Compound & Space group & Case & Functional & Remark & Result & experiment \\
\hline
trigonal I1 Sc1 Te1 & #156 & 2D form, number of layers: 1 & r2SCAN+D3(BJ) & - & mean nearest-neighbor separation 2.900 Å; z$_{max}$ − z$_{min}$ of the atomic positions 3.428 Å; lattice parameter a 4.119 Å & - \\
Ta4WRu & P4/mmm & (110) surface, 4.5 Å film & PET-OMat-S (machine-learned potential) & - & surface energy 2.5 J/m2 & - \\
Zr3NbC4 & Cmmm & neutral Zr vacancy (site 1 of 2), 32-atom cell, from the pure elements & DFT (PBEsol) & - & defect formation enthalpy ΔH$_f$ 8.0 eV & - \\
monoclinic Ag1 Bi2 Cl1 Se3 & #11 & (010)-oriented surface, 4.1 Å thick layer & HSE06 hybrid DFT & doubtful: it includes the strain energy of another functional's geometry & surface energy 0.2 J/m2 & - \\
trigonal Al2 C2 V3 W1 & #156 & (11$\bar{2}$0)-oriented surface, 4.4 Å thick layer & SOGGA & doubtful: it includes the strain energy of another functional's geometry & surface energy 3.1 J/m2 & - \\
tetragonal Ba1 Nb4 O6 & #123 & - & HSE06 hybrid DFT & - & DOS near E$_F$ (about ±0.4 eV) 0.163 states/eV per atom & - \\
La8Sb5Te & I-4 & neutral Sb vacancy (site 1 of 2), 28-atom cell, from the pure elements & r2SCAN+D3(BJ) & - & defect formation enthalpy ΔH$_f$ 4.2 eV & - \\
tetragonal Ac3 I1 O4 & #123 & Se-on-I substitution, 1/4 substitution & r2SCAN+D3(BJ)-ATM & - & energy of substitution 2.3 eV & - \\
monoclinic Ag1 Br4 Cl1 Pb2 & #12 & - & PBEsol+D3(BJ) & doubtful & orientationally averaged electronic relative permittivity ε$_r$,∞ 6.593; n$_∞$ (orientational average) 2.568 & - \\
cubic Cu1 Pt1 Sb1 & #216 & (110)-oriented surface, 10.7 Å thick layer & HSEsol & - & workfunction 4.9 eV & - \\
tetragonal Cu2 Hg1 S4 Sn1 & #121 & - & optB88-vdW & - & calculated band-gap energy 0.0 eV & band gap = 0.9 eV (powder, diffuse reflectance) \\
hcp Ni & - & (10$\bar{1}$1)-oriented surface, 3.7 Å thick layer & PBEsol+SOC & - & surface energy 2.4 J/m2 & Ni (Fm-3m): mean surface energy = 1.94 J/m² (at melting point, in vacuum, zero creep) \\
monoclinic Nb2 O6 Sc1 & #14 & (010)-oriented surface, 9.5 Å thick layer & r2SCAN meta-GGA & - & electron affinity 4.1 eV & - \\
MnFe2Ni2 & R-3m & (0001) surface, 4.0 Å film & DFT (PBEsol) & - & net spin moment 2.2 μ_B/atom & - \\
orthorhombic ordered In$_{1.5}$Ga$_{1.5}$S$_4$ & #44 & neutral S vacancy (site 2 of 4), simulation box of 28 atoms & r2SCAN meta-GGA & - & DOS near E$_F$ (about ±0.4 eV) 0.191 states/eV per atom & - \\
rhombohedral As1 Cd1 Ga1 S1 & #160 & (11$\bar{2}$0)-oriented surface, 16.2 Å thick layer & DFT (PBEsol) & - & calculated minimum direct band gap 1.107 eV & - \\